{"compound": "SnTa3O6", "space_group": "P6_3, hexagonal", "method": "r2SCAN", "total magnetic moment per atom [Bohr magnetons per atom]": 0.00}
{"compound": "Ag14Sb12O37", "space_group": "R3", "method": "HSE06", "calculated Eg (direct) [eV]": 1.22}
{"compound": "Th7Co4Si9", "space_group": "P-6, hexagonal", "method": "r2SCAN", "average volume per atom [A^3/atom]": 19.9}
{"compound": "AcRhSi3", "space_group": "C2/m, monoclinic", "system": "(111) face", "method": "r2SCAN", "surface energy per unit area [J/m^2]": 1.12}
{"compound": "CuCrHfS4", "space_group": "Imma, orthorhombic", "method": "r2SCAN", "average volume per atom [A^3/atom]": 18.7}
{"compound": "PrScO3", "space_group": "Pnma, orthorhombic", "method": "r2SCAN", "mass density [g/cc]": 5.91, "energy relative to competing phases [meV per atom]": -60, "expt.": "density 5.965 g/cm³ (perovskite, from unit-cell volume)"}
{"compound": "Cu2O", "space_group": "Pn-3m", "method": "HSE06+D3", "calculated Eg (direct) [eV]": 2.07, "mass density [g/cc]": 6.30, "expt.": "band gap 2.17 eV (cuprite), density 6.1047 g/cm³ (cuprite, 299 K, X-ray density)"}
{"compound": "ThHfO4", "space_group": "C2/c, monoclinic", "system": "(010) face", "method": "r2SCAN", "ionization potential (IP) [eV]": 7.05}
{"compound": "ZrIrBe", "space_group": "P-62m, hexagonal", "system": "(20-21) face", "method": "r2SCAN", "surface energy per unit area [J/m^2]": 2.37}
{"compound": "Na3GaSiO5", "space_group": "Pna2_1, orthorhombic", "method": "HSE06", "calculated energy gap [eV]": 4.86}
{"compound": "BeGa2Se4", "space_group": "I-42m, tetragonal", "system": "(103) face", "method": "the study of adsorption in HSE06 (starting from r2SCAN+rVV10's structures)", "energy of adsorption of CO from the Heyd–Scuseria–Ernzerhof (HSE06) functional [eV]": -0.50}
{"compound": "NiPdBe", "space_group": "P4/nmm, tetragonal", "method": "r2SCAN+rVV10", "shear modulus [GPa]": 83, "modulus of elasticity in tension [GPa]": 218}
{"compound": "Fe6Ni16Si7", "space_group": "Fm-3m, cubic", "system": "(100) face", "method": "r2SCAN", "work function Φ [eV]": 4.87}
{"compound": "Cs2Cu2TiGeO6", "space_group": "P2_1/m, monoclinic", "method": "HSE06", "calculated energy gap [eV]": 3.52}
{"compound": "Ni3Sn-type LaAl3", "space_group": "P6_3/mmc, hexagonal", "method": "r2SCAN", "ΔHf [eV atom⁻¹]": -0.48, "expt.": "formation enthalpy -176 kJ/mol, or -0.456 eV/atom (powder, direct calorimetry)"}
{"compound": "Zn2Ge3O8", "space_group": "Cc, monoclinic", "system": "(111) face", "method": "r2SCAN", "surface energy per unit area [J/m^2]": 1.02}